Computed values

Q: What does PBEsol give for rhombohedral Sc₂FeAlO₆ in R3?
A: The density is 4.313 g/cm³, the mean distance to the nearest neighbour is 1.937 Å, the lattice constant a is 5.132 Å, the lattice constant c is 13.61 Å and the mean distance from the Sc site to its 6 nearest neighbours is 2.115 Å.

Q: What does PBEsol give for alpha-B in R-3m (-2.4% biaxial strain in the (10-10) plane)?
A: The static dielectric constant is 10.
When unstrained B (β-rhombohedral, R-3m) is measured, the static permittivity is 10.6.

Task: estimate the PBEsol result for rhombohedral InGaZnO₄ in R3m.
Answer: lattice constant a 3.312 Å, lattice constant c 25.74 Å, density 6.395 g/cm³ and mean distance to the nearest neighbour 1.982 Å
Experimentally, InGaZnO4 (amorphous) has a density of 5.9 g/cm³ (film, X-ray reflectivity).

Task: estimate the PBEsol result for MnCo in P4/mmm (-3% biaxial strain in the (110) plane).
Answer: strain normal to the (110) plane 2.994 %

Task: estimate the rev-vdW-DF2 result for tetragonal AgIn₂ in I4/mmm (I4/mmm symmetry prior to optimization).
Answer: density of states within about 0.2 eV of the Fermi level 0.431 states/eV per atom and mean Fermi velocity 11.51 10⁵ m/s

Q: What does GW (G0W0 from PBE) give for Cu2AlGaO4 in P-3m1 (-2.4% biaxial strain in the (10-10) plane)?
A: The computed band gap is 2.6 eV.
In experiments on unstrained CuAl0.5Ga0.5O2 (alloy, R-3m), the band gap is 2.84 eV (optical absorption).

Q: What does HSE06 give for monoclinic YSc₄InN₆ in Cm (biaxially strained by +2% in the (100) plane)?
A: The computed band gap is 1.5 eV.

Task: estimate the PET-OMat-S+D3(BJ) (machine-learned potential) result for tetragonal Li₂HgI₄ in I-4.
Answer: bulk modulus 15 GPa

Task: estimate the PET-MAD-S 1.6 (machine-learned potential) result for trigonal GaAlBSb₃ in P3m1.
Answer: volume 25 Å³ per atom

Task: estimate the MACE-MPA-0 (machine-learned potential) result for Mg4CuO5 in R-3m.
Answer: lowest optical phonon at the zone centre (negative if imaginary) -59.27 cm⁻¹

Task: estimate the r²SCAN+D3(BJ) result for cubic RbZnF₃.
Answer: static dielectric constant 7

Q: What does rev-vdW-DF2 give for GePbCSn in P3m1?
A: The volume is 24 Å³ per atom.

Q: What does MACE-MPA-0 (machine-learned potential) give for monoclinic AlInGa₄As₆ in Cm (biaxially strained by +2.4% in the (001) plane)?
A: The lowest optical phonon at the zone centre (negative if imaginary) is 53.62 cm⁻¹.

Task: estimate the PET-MAD-S 1.6 (machine-learned potential) result for MoP2 in P63/mmc.
Answer: formation energy 0.3 eV per atom

Task: estimate the PW91 result for a sheet of GaSe.
Answer: lowest optical phonon at the zone centre (negative if imaginary) 53.82 cm⁻¹

Task: estimate the MACE-MPA-0+D3(BJ) (machine-learned potential) result for PbSnI6 in R3.
Answer: volume 42 Å³ per atom

Q: What does GW (G0W0 from PBE) give for tetragonal B₂PN in P-4m2?
A: The computed smallest direct gap is 1.266 eV.

Task: estimate the MS2 result for tetragonal ZrMoC₂ in P4/mmm (biaxially strained by +0.75% in the (001) plane).
Answer: density of states within about 0.2 eV of the Fermi level 0.424 states/eV per atom and mean Fermi velocity 6.313 10⁵ m/s

Task: estimate the r²SCAN result for Ga5Al3Se8 in P3m1 (remark: doubtful: it includes the strain energy of another functional's geometry).
Answer: formation energy -0.7 eV per atom

Q: What does LDA give for monoclinic Zn₇SeSTe₅ in Cm?
A: The electron effective mass is 0.10 electron masses.

Task: estimate the r²SCAN result for cubic GaAl₃N₄ in P-43m (at 4 GPa).
Answer: volume 11 Å³ per atom

Task: estimate the PW91 result for wurtzite InP in P6₃mc.
Answer: bulk modulus 61 GPa
When InP (cubic, F-43m) is measured, the bulk modulus is 71 GPa.

Q: What does WC give for an atomically thin sheet of PdNb₂S₃Se₃?
A: The density of states within about 0.2 eV of the Fermi level is 0.175 states/eV per atom.

Task: estimate the PBE+D3 result for trigonal GeSi₄C₅ in P3m1 (biaxially strained by -0.5% in the (0001) plane).
Answer: electron effective mass 0.34 electron masses